{"compound": "cadmium diarsenide", "space_group": "I4_122", "system": "ε_biax = -1% in the (001) plane", "method": "PBEsol", "volume [Å^3/atom]": 24.4}
{"compound": "Li2Cu", "space_group": "R3m", "method": "rev-vdW-DF2", "volume [Å^3/atom]": 14.5}
{"compound": "Bi1 O6 Pb2 Sc1", "space_group": "P4/mmm", "method": "HSE06", "calculated E_gap [eV]": 1.11}
{"compound": "C5 Hf1 Ti3 W1", "space_group": "R3m", "system": "ε_biax = -1.5% in the (0001) plane", "method": "PET-OMat-S (machine-learned potential)", "strain energy per atom [meV/atom]": 8.392, "direction-averaged in-plane stress σip (positive for tension) [GPa]": -8.447}
{"compound": "rhombohedral chromium(III) chloride", "system": "-2.25% strain along the [11-20] axis, no transverse cell relaxation", "lab value": "unstrained CrCl3 (rhombohedral low-temperature phase, R-3): saturation moment per atom 0.75 μB (in a saturating field, 2 K, magnetization)", "method": "vdW-DF-C09", "total magnetic moment per atom [μB per atom]": 0.75}
{"compound": "Ge4 Mo2 Si4 Ta1 W1", "space_group": "Imm2", "system": "P = 5 GPa", "method": "MACE-MPA-0 (machine-learned potential)", "volume [Å^3/atom]": 14.3}
{"compound": "lanthanum dibromide", "system": "2D slab", "method": "r²SCAN+D3(BJ)", "calculated E_gap [eV]": 0.00}
{"compound": "As2 Cl2 Nb1 Sb1", "space_group": "P3m1", "method": "PBE+D3(BJ)", "volume [Å^3/atom]": 22.5}
{"compound": "Ga2 N1 P1", "space_group": "P3m1", "system": "+1.2% axial strain in the [0001] direction", "method": "PBEsol", "calculated E_gap [eV]": 0.00}
{"compound": "ordered MoS1.5Se0.5", "space_group": "C2/m", "system": "ε_biax = +0.8% in the (100) plane", "method": "GFN1-xTB (tight binding)", "orientationally averaged effective hole mass (harmonic average) [m0]": 1.255}
{"compound": "Al1 As3 Ga1 In1", "space_group": "Cm", "method": "PET-OMat-S+D3(BJ) (machine-learned potential)", "lowest ω_opt(Γ) (< 0 if imaginary) [1/cm]": 55.18}
{"compound": "ordered K0.5Li0.5NbO3", "space_group": "R3", "method": "PBEsol", "lowest ω_opt(Γ) (< 0 if imaginary) [1/cm]": 43.50}
{"compound": "ZB gallium arsenide", "system": "ε_biax = +1.5% in the (110) plane", "method": "LDA", "lowest ω_opt(Γ) (< 0 if imaginary) [1/cm]": 261.1}
{"compound": "HfZr3S8", "space_group": "Pmm2", "method": "PBE", "lowest ω_opt(Γ) (< 0 if imaginary) [1/cm]": -66.74}
{"compound": "NiAgAl2", "space_group": "R-3m", "method": "PBEsol", "remark": "doubtful", "D(E) averaged from about 0.2 eV below to about 0.2 eV above EF [states/eV per atom]": 0.354}
{"compound": "As1 P1 Sb2", "space_group": "P-4m2", "method": "PET-OMAD-S (machine-learned potential)", "lowest ω_opt(Γ) (< 0 if imaginary) [1/cm]": -53.77}